First-principles data

Formula	Space group	Case	Method	Remark	Result	experimental value
Ba4HgSnS6	P-3m1	-	DFT-PBE	-	electron effective mass m* 0.74 m_e	-
Zr4Al3C6	P6_3/mmc	uniaxial strain ∥ [0001]: +3%	DFT (LDA)	-	electronic density of states near the Fermi level (within about 0.4 eV) 0.103 states/eV per atom	-
InAu7O4	C2/m	ε_biax = +3% in the (100) plane	DFT-PBE	-	electron effective mass m* 0.71 m_e	-
Cd2SeTe	R3m	-3% biaxial strain in the (0001) plane	bond-order (force field)	-	volume 29.6 Å³ per atom	-
K2NiF4-type Ba2RuO4	I4/mmm	+2% uniaxial strain along [100], other dimensions held	DFT-PBEsol	-	⟨d_NN⟩ 2.206 Å; shortest bond length from Ba to its first coordination sphere 2.689 Å; longest Ba–neighbour distance in the first coordination sphere 2.818 Å	-
MnHfSi	P6_3/mmc	-	MACE-MPA-0 (machine-learned potential)	-	wavenumber of the lowest-lying optical phonon at the Brillouin zone centre (negative if imaginary) -95.82 cm⁻¹	-
PbIrPAs	P3m1	ε_biax = -1% in the (0001) plane	LAK	-	calculated band gap 0.00 eV	-
HgAlW2O8	C2/c	-	DFT-PBEsol	-	electronic density of states near the Fermi level (within about 0.4 eV) 0.223 states/eV per atom	-
potassium dichloroargentate(I)	P4/mmm	-	PET-OMat-S (machine-learned potential)	-	G_VRH 10.15 GPa; Young's modulus (Voigt–Reuss–Hill average) 26.84 GPa; elastic stiffness constant C11 37.55 GPa; elastic stiffness constant C12 22.83 GPa; elastic stiffness constant C13 14.13 GPa; elastic stiffness constant C33 48.95 GPa	-
trigonal tellurium	P3_121	ε_biax = -1.5% in the (10-10) plane	r²SCAN+D4	-	calculated minimum direct energy gap 0.473 eV	unstrained Te (P3221): band gap = 0.33 eV
Mo4S3Te5	Cm	uniaxial strain ∥ [010]: -1.2%	r²SCAN+rVV10	-	electron effective mass m* 0.61 m_e	-
HfVO4	P4/mmm	-	LDA (VWN)	-	electronic density of states near the Fermi level (within about 0.2 eV) 0.428 states/eV per atom; near-E_F spin polarization 100 %; maximum spin magnetic moment on a single atom 1.005 μB	-
monoclinic Cr3Se4	-	uniaxial strain ∥ [010]: -2%	DFT-PBE	-	total magnetic moment per atom 1.42 μB/atom	-
Ga5Al2P2As5	R3m	+3% uniaxial strain along [1-100]	PET-MAD-S 1.6+D3(BJ) (machine-learned potential)	-	strain energy 6.496 meV atom⁻¹; σ (uniaxial, tension positive) 3.249 GPa	-
Fe2SeTe	P-3m1	-	DFT-PBE	-	maximum spin magnetic moment on a single atom 2.674 μB	-
moly disulfide	-	2D slab	HSE06@PBE	-	VBM depth below vacuum 6.07 eV	-
Sr2ZrRuO6	Pmna	-	vdW-DF2	-	ΔH_f -2.98 eV/atom	-
ZrSe3	P21/m	+2% uniaxial strain along [010]	GFN1-xTB (tight binding)	-	volume 22.2 Å³ per atom	unstrained ZrSe3 (P21/m): volume = 23.89 Å³/atom (diffraction)
TiW2	Cmmm	ε_biax = +1.5% in the (001) plane	revPBE	-	calculated band gap 0.00 eV	-
L10 NiFe	-	ε_biax = -2% in the (001) plane	SevenNet-l3i5 (machine-learned potential)	-	wavenumber of the lowest-lying optical phonon at the Brillouin zone centre (negative if imaginary) 184.1 cm⁻¹	-
RePt9	P-6m2	-	DFT (LDA)	-	ΔH_f 0.01 eV/atom	-
anatase titanium(IV) oxide	I4_1/amd	ε_biax = -2.4% in the (001) plane	PET-OMAD-S (machine-learned potential)	-	strain energy 11.33 meV atom⁻¹; mean in-plane stress σ_∥ (positive = tensile) -6.495 GPa	-
GaAlN2	R3m	R3m order with 12% unlike pairs	SevenNet-0 (machine-learned potential)	-	energy measured from that of the R3m ordering with an unlike-pair fraction of 38% 6.074 meV atom⁻¹	-
LaY2ScO6	P3m1	-	revPBE	-	electron effective mass m* 1.36 m_e	-
Co3Cu	P4/mmm	-	DFT-PBEsol	-	volume 10.6 Å³ per atom	-
WNb	Cmmm	-	PET-MAD-S 1.6 (machine-learned potential)	-	volume 16.9 Å³ per atom	-
WMo	R-3m	-	DFT-PBE	-	volume 16.4 Å³ per atom	-
disodium sulfate-V	-	ε_biax = +1.5% in the (001) plane	DFT-PBEsol	-	longest O–neighbour distance in the first coordination sphere 1.496 Å; ε_zz (z normal to the (001) plane) -0.619 %	-
MgZnO2	P3m1	-	DFT-r2SCAN	-	wavenumber of the lowest-lying optical phonon at the Brillouin zone centre (negative if imaginary) 134.5 cm⁻¹; relative permittivity ε_r (electronic contribution, averaged over directions) 3.434; n_avg (long-wavelength limit, mean over directions) 1.853	-
stishovite (silicon(IV) oxide)	P4_2/mnm	-	DFT-PBE	-	low-frequency dielectric constant 11.5	SiO2 (amorphous): static permittivity = 3.78 (298 K)
FeNiB2	Pmn21	-	WC	doubtful	electronic density of states near the Fermi level (within about 0.2 eV) 0.361 states/eV per atom	-
Ge7Si5	C2	-	DFT-r2SCAN	-	volume 21.6 Å³ per atom	-